Crystal & Space group & Functional & Result & lab value \\
\hline
Mn2Co2NiPtGa2 & P-4m2 & DFT (r2SCAN) & unscreened free-carrier plasma energy ħω_p 5.29 eV; position of the lowest plasmon resonance 15.08 eV; solar absorptance αs (opaque) 48 %; daylight transmission at 10 nm thickness 24 %; width of the hyperbolic frequency range 0.00 eV; average interband ε₂ between 800 and 2500 nm 10 & - \\
Ta2Ir2GaSb & I-42d & DFT (r2SCAN) & energy offset between the first and second valence bands 0.00 eV & - \\
iridium(III) iodide & R3̄, #148 & r2SCAN+rVV10 & calculated smallest direct band-gap energy Eg,dir 1.63 eV; calculated band gap with SOC 1.41 eV & IrI3 (C2/m): band gap 1.49 eV (powder, 295 K, diffuse reflectance) \\
Hf₄PTe₅ & C2/m, #12 & r2SCAN+rVV10 & shortest Hf–P distance 2.52 Å; shortest Hf–Te distance 2.84 Å & - \\
cesium thallium niobium sulfide (CsTl₂NbS₄) & I4̄2m, #121 & hybrid DFT (HSE06) & calculated smallest direct band-gap energy Eg,dir 3.17 eV; calculated band gap with SOC 2.98 eV; calculated minimum direct band gap with spin-orbit coupling 3.05 eV & - \\
La-Pt-Ga compound La₂Pt₂Ga & Cmmm, #65 & DFT (r2SCAN) & unscreened free-carrier plasma energy ħω_p 3.86 eV; smallest eigenvalue of the unscreened plasma frequency tensor 3.63 eV; position of the lowest plasmon resonance 12.48 eV; plasmonic quality factor −ε1/ε2 at 633 nm 0.23; solar absorptance αs (opaque) 45 %; daylight transmission at 10 nm thickness 35 % & - \\
Zr-Cu-Zn compound Zr₃Cu₄Zn₂ & P3̄m1, #164 & DFT (r2SCAN) & worst-axis ρ0λ 21.8 ×10⁻¹⁶ Ω m² & - \\
C7H4S3 & C2/c & r2SCAN+rVV10 & conduction-band effective mass 8.40 m_0 & - \\